Calculated properties

GGA-PBEsol gives Si substituting for C in Sc8C2N3 (C2/m) (1 in 4) (remark: doubtful: the average over energy may be far from the value at the Fermi level itself, and can even change the other way) a density of states N(E) averaged over approximately EF ± 0.4 eV of 0.624 states/eV per atom.

OFR2 gives Mg6Rh2Pt (P-3m1) a density of states N(E) averaged over approximately EF ± 0.4 eV of 0.332 states/eV per atom.

LDA gives Ag1 Cu2 S4 Ti1 (I-42m) a density of states N(E) averaged over approximately EF ± 0.4 eV of 0.634 states/eV per atom.

LDA gives a neutral interstitial Cu atom in F6 Na1 Rb2 Ru1 (Fm-3m) (30-atom cell) a density of states N(E) averaged over approximately EF ± 0.4 eV of 0.525 states/eV per atom, a spin polarisation of the electronic states near the Fermi level of -43.24 %, a net spin magnetisation per cell of 1.825 μ_B and a highest spin moment of any atom of 0.569 μ_B.

N12 predicts that neutral Pd on the Fe site (site 1 of 4) in Fe15 Pd1 (Pm-3m) (32-atom cell) has a density of states N(E) averaged over approximately EF ± 0.4 eV of 0.923 states/eV per atom, a spin polarisation of the electronic states near the Fermi level of -19.20 %, a net spin magnetisation per cell of 74.03 μ_B and a highest spin moment of any atom of 2.600 μ_B.

r²SCAN+SOC predicts that Al1 N1 Y3 (Cmcm) has a density of states N(E) averaged over approximately EF ± 0.4 eV of 0.672 states/eV per atom.

r²SCAN predicts that Re3SnS4Te4 (R3m) has a density of states N(E) averaged over approximately EF ± 0.4 eV of 0.396 states/eV per atom.

rev-vdW-DF2 predicts that the neutral Ge vacancy in Ge2 Sb1 Sr5 (Fmmm) (32-atom cell) has a density of states N(E) averaged over approximately EF ± 0.4 eV of 0.452 states/eV per atom.

LDA predicts that Cu5SbAs2Se8 (P1) (close pair) has a density of states N(E) averaged over approximately EF ± 0.4 eV of 0.427 states/eV per atom.

GGA-PBEsol predicts that neutral Zn on the Al site (6-fold site) in Al7 Y3 Zn2 (R-3m) (48-atom cell) has a density of states N(E) averaged over approximately EF ± 0.4 eV of 0.344 states/eV per atom.

GGA-PBEsol gives a neutral Au vacancy in BaPtAuAs2 (P4/nmm) (30-atom cell) a density of states N(E) averaged over approximately EF ± 0.4 eV of 0.345 states/eV per atom.

MS-B86bl gives Zn substituting for Co (site 3 of 4) in Rh3Co7 (P-6m2) (14.3% Zn) a density of states N(E) averaged over approximately EF ± 0.4 eV of 0.891 states/eV per atom, a spin polarisation of the electronic states near the Fermi level of -36.21 %, a net spin magnetisation per cell of 12.24 μ_B and a highest spin moment of any atom of 1.932 μ_B.

r²SCAN+SOC predicts that the (001) surface of Ca4Ir (I41/amd) (8.1 Å film) has a density of states N(E) averaged over approximately EF ± 0.4 eV of 0.652 states/eV per atom.

HSEsol predicts that neutral Pd on the Nb site (site 1 of 2) in Nb3 Pd1 Ti4 (Pmmm) (32-atom cell) has a density of states N(E) averaged over approximately EF ± 0.4 eV of 1.065 states/eV per atom.

r²SCAN gives Ti substituting for Sc (11-fold site) in Pt2 Sc4 Zn1 (R-3m) (1 in 16) a density of states N(E) averaged over approximately EF ± 0.4 eV of 0.672 states/eV per atom.

rVV10 predicts that Br substituting for Te (site 6 of 6) in Hf1 Mo3 Se2 Te6 (P3m1) (1 in 24) has a density of states N(E) averaged over approximately EF ± 0.4 eV of 0.272 states/eV per atom.

SG4 predicts that the neutral Ba vacancy in Ba1 Ga4 Zn3 (P4/mmm) (32-atom cell) has a density of states N(E) averaged over approximately EF ± 0.4 eV of 0.414 states/eV per atom.

r²SCAN-L predicts that Rh substituting for Co in Al1 Co1 La1 (Pbcm) (1 in 8) has a density of states N(E) averaged over approximately EF ± 0.4 eV of 0.740 states/eV per atom.

optPBE-vdW predicts that Sb substituting for Sn in Ag6 In1 Sn1 (P-6m2) (1 in 6) has a density of states N(E) averaged over approximately EF ± 0.4 eV of 0.309 states/eV per atom.

SG4 gives S substituting for Se in Cu5 O1 Se2 (P21/m) (1 in 8) a density of states N(E) averaged over approximately EF ± 0.4 eV of 0.382 states/eV per atom.

GGA-PBEsol gives Re substituting for Al in L12 titanium trialuminide (Pm-3m) (1 in 24) a density of states N(E) averaged over approximately EF ± 0.4 eV of 0.491 states/eV per atom.

HSE06 predicts that Ag2 Sn1 (P-62m) has a density of states N(E) averaged over approximately EF ± 0.4 eV of 0.264 states/eV per atom.

GGA-PBEsol gives Bi substituting for Se in a sheet of Nb1 S3 Se1 W1 (1 in 6) a density of states N(E) averaged over approximately EF ± 0.4 eV of 0.455 states/eV per atom.

GGA-PBEsol predicts that O1 Zr2 (P-3m1) has a density of states N(E) averaged over approximately EF ± 0.4 eV of 0.400 states/eV per atom.

r²SCAN predicts that neutral Au on the Sn site in Au2 Cu1 Sn1 Te4 (I-42m) (32-atom cell) has a density of states N(E) averaged over approximately EF ± 0.4 eV of 0.459 states/eV per atom.

r²SCAN+D3(BJ)-ATM gives a neutral Rh vacancy in Rh2Pt7 (P-31m) (27-atom cell) a density of states N(E) averaged over approximately EF ± 0.4 eV of 1.437 states/eV per atom.

GGA-PBEsol gives Cr substituting for Nb in L12 NbRu3 (Pm-3m) (1 in 8) a density of states N(E) averaged over approximately EF ± 0.4 eV of 1.055 states/eV per atom.

r²SCAN predicts that the neutral Zr vacancy in As4 Cu1 Zr2 (P-4m2) (28-atom cell) has a density of states N(E) averaged over approximately EF ± 0.4 eV of 0.319 states/eV per atom.

HSE06 predicts that manganese distannide (I4/mcm) has a density of states N(E) averaged over approximately EF ± 0.4 eV of 0.423 states/eV per atom, a spin polarisation of the electronic states near the Fermi level of -21.19 % and a highest spin moment of any atom of 4.105 μ_B. Experimentally, it has an ordered moment of 2.33 μB (for Mn, neutron diffraction).

r²SCAN predicts that Zn substituting for Ag in Ag1 La3 Mg2 (P4/mmm) (1 in 4) has a density of states N(E) averaged over approximately EF ± 0.4 eV of 1.008 states/eV per atom.

r²SCAN gives Ta substituting for vanadium in Ir6 Rh1 V1 (P4/mmm) (1 in 4) a density of states N(E) averaged over approximately EF ± 0.4 eV of 0.884 states/eV per atom.

r²SCAN+rVV10 gives K substituting for Y in YB6 (Pm-3m) (1 in 4) a density of states N(E) averaged over approximately EF ± 0.4 eV of 0.084 states/eV per atom.